compound, symmetry, case, theory, remark, result, experimental value
InGa2AlAs4, P-42m, "Mg on the In site, substituted fraction x = 1/4", HSE, -, calculated widest band gap in the vicinity of the Fermi level 1.316 eV; calculated energy separation between the highest filled and lowest empty states 0.000 eV, -
La6Ni2In2SbS13, P3, -, HSE, "not the ground state; doubtful: the run may have ended in a false, metastable or unconverged electronic or spin state", calculated widest band gap in the vicinity of the Fermi level 1.367 eV; calculated energy separation between the highest filled and lowest empty states 0.000 eV, -
H4MnPO5F, P-1, "Cr on the Mn site, substituted fraction x = 1/4", LDA+U, -, calculated widest band gap in the vicinity of the Fermi level 2.100 eV; calculated energy separation between the highest filled and lowest empty states 2.100 eV, -
MgZn3Si2O8, C2, "neutral Mg on the Zn site (site 1 of 2), 28-atom simulation cell", r²SCAN, -, calculated widest band gap in the vicinity of the Fermi level 3.894 eV; calculated energy separation between the highest filled and lowest empty states 3.894 eV, -
NaCl-type strontium sulphide, -, "neutral H at an interstitial site, 32-atom simulation cell", RS-DDH, doubtful, calculated widest band gap in the vicinity of the Fermi level 2.306 eV, undoped SrS (Fm-3m): band gap = 4.1 eV (298 K)
Na2BeGeSe4, I-4, "Al on the Ge site, substituted fraction x = 1/4", r²SCAN, -, calculated widest band gap in the vicinity of the Fermi level 2.342 eV; calculated energy separation between the highest filled and lowest empty states 0.000 eV, -
wurtz-stannite copper zinc silicon sulfide, -, "As on the S site (site 1 of 3), substituted fraction x = 1/16", LC-ωPBE, doubtful, calculated widest band gap in the vicinity of the Fermi level 5.378 eV, "undoped Cu2ZnSiS4 (wurtz-stannite, Pmn21): band gap = 3.1 eV (indirect, E parallel to c, extrapolated to 0 K)"
ordered MgS0.25Se0.75, Pmn21, -, HSE, -, calculated widest band gap in the vicinity of the Fermi level 3.802 eV; calculated energy separation between the highest filled and lowest empty states 3.802 eV, -
Bi2Sb2S3Se3, -, "neutral Se vacancy (next to 3 Bi and 2 Sb) in a sheet, 30-atom cell", HISS, -, calculated widest band gap in the vicinity of the Fermi level 1.292 eV; calculated energy separation between the highest filled and lowest empty states 1.292 eV, -
InGa4P4As, Cm, "Si on the Ga site (site 3 of 4), substituted fraction x = 1/12", r²SCAN, -, calculated widest band gap in the vicinity of the Fermi level 1.536 eV; calculated energy separation between the highest filled and lowest empty states 0.000 eV, -
rutile titania, P42/mnm, -, AM05, -, calculated widest band gap in the vicinity of the Fermi level 1.801 eV; calculated energy separation between the highest filled and lowest empty states 1.801 eV, "band gap = 3.0 eV (rutile, bulk)"
defect stannite zinc gallium selenide, I-42m, "Ge on the Ga site, substituted fraction x = 1/10", r²SCAN, -, calculated widest band gap in the vicinity of the Fermi level 0.870 eV; calculated energy separation between the highest filled and lowest empty states 0.046 eV, "undoped ZnGa2Se4 (defective stannite, I-42m): band gap = 2.32 eV (single crystal, 298 K, optical absorption)"